Compound & Symmetry & Case & Functional & Remark & Average volume per atom [Å^3/atom] & experiment \\
\hline
alpha-BiLi & - & - & DFT (LDA) & - & 22 & - \\
NbAlSr2O6 & P4/mmm & - & DFT (LDA) & - & 12 & - \\
SnCs2GeBr3Cl3 & Pmmm & biaxially strained by -3% in the (001) plane & PET-OMAD-S+D3(BJ) (machine-learned potential) & - & 30 & - \\
Fe2OF3 & Cmcm & biaxially strained by -0.5% in the (001) plane & PET-OMat-S (machine-learned potential) & not the ground state & 12 & - \\
Fe2TiO4 & Fd-3m & - & DFT (LDA) & - & 10 & volume 11.14 Å³/atom (diffraction) \\
Li3PS4 & I-42m & - & DFT-r2SCAN & - & 19 & - \\
CoAs2 & Pa-3 & - & DFT-PBEsol & - & 15 & CoAs2 (P21/c): volume 15.42 Å³/atom (diffraction) \\
AlCuAg & C2/m & biaxially strained by +1.5% in the (001) plane & DFT-r2SCAN & - & 15 & - \\